{"compound": "RuSn2", "space_group": "I4/mcm, no. 140", "measured": "volume 19.37 Å³/atom (diffraction)", "method": "PET-MAD-S 1.6 (machine-learned potential)", "V/N [Å^3/atom]": 19.5}